First-principles data

When MgWO4 (P2/c) is measured, the band gap is 4.06 eV (wolframite, monoclinic). We ran QSGW on wolframite-type MgWO4 (P2/c) and found that its least direct gap by QSGW is 6.51 eV.
We ran QSGW on aluminum monosulfide (No. 166) and found that its least direct gap by QSGW is 4.29 eV.